Calculated properties

- T2-MgAl2C2: a model fitted to full electron-phonon transport (PBEsol, on bands fitted to HSE06's) best power factor with holes, as a mean over directions, by a model fitted to full matrix elements 24 μW/(cm K²)
- PdCd6(011) in Cmcm: DFT (r2SCAN) work function 4.01 eV
- Dy3Cu3Sb4(310) in I-43d: DFT (r2SCAN) surface energy 1.10 J/m²
- Ba3Mn2TiO9 in R-3m: r²SCAN+U volume 13.3 Å³ per atom
- B3 calcium telluride: r²SCAN+rVV10 hydrostatic piezoelectric coefficient 0.0 pC/N, largest piezoelectric shear coefficient 37.3 pC/N, largest coupling of a shear thickness vibration 14.1 %
- M-erbium tantalate: DFT (r2SCAN) volume 12.0 Å³ per atom [lab value: ErTaO4 (P2/c): volume = 12.17 Å³/atom (diffraction)]
- Mg2AsN3 in Cmc21: DFT (r2SCAN) static dielectric constant 8.6
- ThS in Fm-3m: DFT (r2SCAN) volume 23.4 Å³ per atom [lab value: volume = 22.80 Å³/atom (diffraction)]